Simulation summary

According to GGA-PBEsol, O2SSb2 (C2/c, #15) has a frequency of the lowest Γ-point optical mode (negative values denote imaginary frequencies) of -44.12 1/cm.
At the GGA-PBEsol level, CdSnSeO6 (P312) shows a frequency of the lowest Γ-point optical mode (negative values denote imaginary frequencies) of 100.6 1/cm.
According to HSE06, CuInNi2 (P4/mmm, #123) has a frequency of the lowest Γ-point optical mode (negative values denote imaginary frequencies) of 121.2 1/cm.
At the EAM (force field) level, Pt7Cu (Fm-3m) shows a frequency of the lowest Γ-point optical mode (negative values denote imaginary frequencies) of 71.12 1/cm.
At the PET-OMat-S (machine-learned potential) level, C2Ge3Pb3 (Cm, #8) shows a frequency of the lowest Γ-point optical mode (negative values denote imaginary frequencies) of 44.14 1/cm.
At the HSE06 level, BaMgPt4 (F-43m, #216) shows a frequency of the lowest Γ-point optical mode (negative values denote imaginary frequencies) of 71.82 1/cm.
At the HSE06 level, Ni2Ti (Fd-3m, #227) (+1.6% uniaxial strain parallel to [001]) shows a frequency of the lowest Γ-point optical mode (negative values denote imaginary frequencies) of -77.71 1/cm.
According to PET-OMat-S (machine-learned potential), Pb6SSe5 (C2/m, #12) ((100) biaxial strain, ε = -1%) has a frequency of the lowest Γ-point optical mode (negative values denote imaginary frequencies) of 15.31 1/cm.
At the PET-MAD-S 1.6 (machine-learned potential) level, MoZn2 (R-3m, #166) shows a frequency of the lowest Γ-point optical mode (negative values denote imaginary frequencies) of 91.10 1/cm.
At the MACE-MPA-0 (machine-learned potential) level, L21 AlCo2Nb shows a frequency of the lowest Γ-point optical mode (negative values denote imaginary frequencies) of 159.1 1/cm.
According to r²SCAN, zinc orthosilicate (Zn2SiO4) (I-42d, #122) (pressurized to 3 GPa) has a frequency of the lowest Γ-point optical mode (negative values denote imaginary frequencies) of 97.77 1/cm, a mean clamped-ion dielectric constant of 3.213, an orientationally averaged refractive index in the long-wavelength limit of 1.792 and a birefringence (n_e − n_o) of -0.021. Experimentally, Zn2SiO4 (rhombohedral, R-3) at ambient pressure has a size of the birefringence of 0.02. Experimentally, Zn2SiO4 (willemite) at ambient pressure has a refractive index of 1.691 (natural mineral).
At the PET-OMat-S (machine-learned potential) level, BaBrCaP (R-3m, #166) (remark: doubtful: it relaxed to a cell whose proportions differ from the given one's by over 8%) shows a frequency of the lowest Γ-point optical mode (negative values denote imaginary frequencies) of 32.28 1/cm, a mean phonon thermal conductivity κ_ph at a temperature of 300 K of 1.479 W/m·K, a lattice thermal conductivity perpendicular to the c axis at 300 K of 2.118 W/m·K, a κ_ph ∥ c at 300 K of 0.200 W/m·K and a directionally averaged lattice thermal conductivity at 300 K without isotope scattering of 1.484 W/m·K.
At the rev-vdW-DF2 level, 1T-stannic sulfide (-1% uniaxial strain parallel to [1-100]) shows a frequency of the lowest Γ-point optical mode (negative values denote imaginary frequencies) of 194.8 1/cm, a mean phonon thermal conductivity κ_ph at a temperature of 300 K of 9.827 W/m·K, a lattice thermal conductivity perpendicular to the c axis at 300 K of 13.43 W/m·K, a κ_ph ∥ c at 300 K of 2.621 W/m·K and a directionally averaged lattice thermal conductivity at 300 K without isotope scattering of 10.02 W/m·K. Measurements on SnS2 (P-3m1) find a thermal conductivity of 3.45 W/(m K) (nanostructure, 16 nm, in the basal plane, 295 K, microfabricated thermoelectric measurement platform).
According to GGA-PBEsol, ZrRuFeSn (F-43m) (+0.8% uniaxial strain along [110]) has a frequency of the lowest Γ-point optical mode (negative values denote imaginary frequencies) of 190.6 1/cm.
According to GGA-PBEsol, Ta6C3N (R3) has a frequency of the lowest Γ-point optical mode (negative values denote imaginary frequencies) of 120.1 1/cm, a phonon-limited in-plane resistivity ρ_ab at 300 K of 74.03 μΩ·cm, a phonon-limited electrical resistivity ρ_c at 300 K of 57.33 μΩ·cm, a λ_ep of 0.732 and a 300 K electron mean free path of 2.533 nm.
According to r²SCAN, AtBa2KO6 (R-3, #148) has a frequency of the lowest Γ-point optical mode (negative values denote imaginary frequencies) of 48.44 1/cm, a mean clamped-ion dielectric constant of 3.510, an orientationally averaged refractive index in the long-wavelength limit of 1.873 and a birefringence (n_e − n_o) of -0.003.